Simulation summary

Calculations on N [C2/c] (-1% [001] uniaxial strain) with HSE06+D3(BJ) yield a calculated smallest direct gap of 9.697 eV. Experiment gives N2 (Pa-3) an optical gap of 8.5 eV (film, 6 K, VUV absorption).

With HSEsol, we obtain for In4As3Sb [R3m] a calculated band gap Eg of 0.0 eV.

Calculations on B4P2AsSb [P-4m2] with GFN1-xTB (tight binding) yield a S-wave velocity of the polycrystalline material of 4.932 km/s and a θD^el of 683.2 K.

Calculations on NbO [Pm-3m] (-0.5% uniaxial strain along [111]) with LAK yield a N(E) within ~0.2 eV of EF of 0.331 states/eV per atom, a strain energy per atom of 0.354 meV/atom and a uniaxial stress (tension positive) of -1.474 GPa.